| Crystal | Space group | System | Functional | Remark | Result | measured |
|---|---|---|---|---|---|---|
| CsTl2NbTe4 | I-42m | (100) surface, 20.5 Å film | HISS | - | ionisation energy 5.77 eV | - |
| trigonal Bi1 Cd1 Cl6 Rb1 | P312 | - | DFT (r2SCAN) | - | heat of formation -1.48 eV per atom | - |
| Rb2OsF2Br4 | C2/m | - | CAM-B3LYP | - | calculated largest Eg near the Fermi energy 5.342 eV; calculated energy of the lowest unoccupied state relative to the highest occupied state 5.342 eV; max. atomic spin moment ms 1.714 Bohr magnetons | - |
| tetragonal Ba1 La2 S5 Zn1 | I4/mcm | hafnium at the lanthanum position (Hf_La), site fraction 1/8 | DFT (PBEsol) | doubtful | total magnetization of the cell 0.111 Bohr magnetons; max. atomic spin moment ms 0.027 Bohr magnetons | - |
| rhombohedral Al6 As3 In1 P4 | R3m | sulfur at the phosphorus position (S_P) (site 3 of 4), site fraction 1/12 | hybrid DFT (HSE06) | - | calculated largest Eg near the Fermi energy 1.748 eV; calculated energy of the lowest unoccupied state relative to the highest occupied state 0.000 eV | - |
| trigonal Sn2 Sr1 Te3 | P-3m1 | - | PET-OMat-S (machine-learned potential) | - | shear modulus (VRH average) 21.90 GPa; VRH Young's modulus 54.73 GPa; elastic stiffness constant C11 62.90 GPa; elastic stiffness constant C12 17.01 GPa; elastic stiffness constant C13 28.01 GPa; elastic stiffness constant C33 56.12 GPa | - |
| Ba4PBiO | I4mm | (100) surface, 12.8 Å film | DFT (PBEsol) | - | surface energy 0.55 J m-2 | - |
| monoclinic N6 Y1 Zr5 (010) | C2/m | 9.7 Å thick | MS-PBEl | - | work function 2.43 eV | - |
| tetragonal Nb1 Ru6 Ta2 Ti3 | P4mm | neutral ruthenium vacancy (V_Ru) (next to 2 Nb and 6 Ti), 24-site supercell, all Δμ = 0 relative to the elemental phases | SevenNet-0 (machine-learned potential) | - | formation energy E_f 2.05 eV | - |
| monoclinic In3 Mg2 Pd2 (100) | C2/m | 13.7 Å thick | r2SCAN+SOC | doubtful: it includes the strain energy of another functional's geometry | surface energy 0.95 J m-2 | - |
| trigonal Nb1 S5 Te3 W3 | P3m1 | arsenic at the sulfur position (As_S) (site 3 of 5), site fraction 1/15 | rev-vdW-DF2 | doubtful | density of states within about 0.4 eV of the Fermi energy 0.407 states/eV per atom | - |
| PtPd4Bi | C2/m | (010) surface, 8.5 Å film | DFT (PBEsol) | - | work function 4.87 eV | - |
| Ga4TeSeS2 | - | Sb substituting for Se in a sheet, 1 in 4 | DFT (PBEsol) | - | total magnetization of the cell 1 Bohr magnetons; max. atomic spin moment ms 0.173 Bohr magnetons | - |
| TiSnTaS6 | Cm | - | DFT (r2SCAN) | - | density of states within about 0.4 eV of the Fermi energy 0.325 states/eV per atom | - |
| monoclinic Cd3 S1 Se2 (010) | Cc | 12.7 Å thick | OFR2 | - | electron affinity 4.37 eV | - |
| cubic Mg2 Si1 | Fm-3m | zirconium at the magnesium position (Zr_Mg), 2.5% Zr substitution | BEEF-vdW | - | calculated largest Eg near the Fermi energy 0.430 eV; calculated energy of the lowest unoccupied state relative to the highest occupied state 0.000 eV | undoped Mg2 Si1 (Fm-3m): band gap = 0.77 eV (extrapolated to 0 K) |
| SrAuCuSi2 | I-4m2 | Zn substituting for Cu, 1 in 5 | DFT (r2SCAN) | - | energy of substitution -0.08 eV | - |
| CoRhF6 | R-3 | (11-20) surface, 12.4 Å film | DFT (r2SCAN) | - | electron affinity 7.67 eV | - |
| monoclinic Ge2 Ni1 Si2 Ti3 | Pm | molybdenum at the titanium position (Mo_Ti) (6-fold site), site fraction 1/12 | r2SCAN-L | - | density of states within about 0.4 eV of the Fermi energy 0.558 states/eV per atom | - |
| monoclinic Pb6 S8 Se3 Sn6 Te1 | Cm | - | PET-OMAD-S (machine-learned potential) | - | V/N 25.9 Å3/atom | - |
| Hf2WSi2 | P4/mbm | (101) surface, 13.0 Å film | DFT (PBEsol) | - | surface energy 2.74 J m-2 | - |
| hexagonal Al5 Co2 | P63/mmc | indium at the aluminum position (In_Al) (next to 10 Al and 3 Co), site fraction 1/20 | DFT (r2SCAN) | - | length of lattice vector a 7.682 angstrom; lattice constant c 7.532 angstrom; doped-site bond distance d_avg, averaged over the 13 nearest neighbours 2.862 angstrom; relative variation of the volume per atom 1.710 % | - |
| orthorhombic Ag1 Au9 Cu2 | Cmmm | - | PET-OMat-S (machine-learned potential) | - | shear modulus (VRH average) 16.23 GPa; VRH Young's modulus 46.73 GPa; highest zone-center phonon frequency of the computed cell 170.9 cm-1; energy relative to the composition-weighted average of Au3Cu and Au3Ag in their P4/mmm forms 17.04 meV atom⁻¹; Poisson's ratio (Voigt–Reuss–Hill average) 0.439; longitudinal wave velocity of the polycrystalline aggregate 3.026 km s⁻¹ | - |
| orthorhombic ordered In0.25Al0.75N | Cmmm | cadmium at the indium position (Cd_In), site fraction 1/4 | LAK | doubtful: it includes the strain energy of another functional's geometry | energy of substitution 2.24 eV | - |
| orthorhombic Mo2 Ni1 Rh1 | Pmmm | - | r2SCAN+rVV10 | - | calculated bandgap 0.00 eV | - |
| MgTa2N4 | Cmcm | neutral Ta vacancy, 42-atom cell, from the pure elements | DFT (r2SCAN) | doubtful | formation energy E_f 12.03 eV | - |
| monoclinic Hf4 Pt1 S10 | C2/m | - | vdW-DF-C09 | doubtful: it includes the strain energy of another functional's geometry | heat of formation -1.53 eV per atom | - |
| tetragonal Ga3 Nb1 Zr4 | I4/mcm | tantalum at the zirconium position (Ta_Zr), 6.25% Ta substitution | hybrid DFT (HSE06) | - | density of states within about 0.4 eV of the Fermi energy 0.716 states/eV per atom | - |
| monoclinic Pd1 S4 Sn1 | P2/m | isolated sheet, layer count 1 | DFT (r2SCAN) | - | electron affinity 5.49 eV | - |
| monoclinic O6 Ti2 U1 (110) | C2/m | 3.4 Å thick | hybrid DFT (HSE06) | - | calculated bandgap 2.16 eV | - |
| rhombohedral B2 N1 P1 | R3m | - | DFT (PBEsol) | - | lowest zone-centre optic mode frequency (negative when imaginary) 190.9 cm-1 | - |
| rhombohedral B1 Zr2 (11-20) | R3m | 7.9 Å thick | DFT (PBEsol) | doubtful: the cells may differ in a second way, such as a distortion that only some of them made, so their differences needn't come from the stated change | surface energy 2.23 J m-2 | - |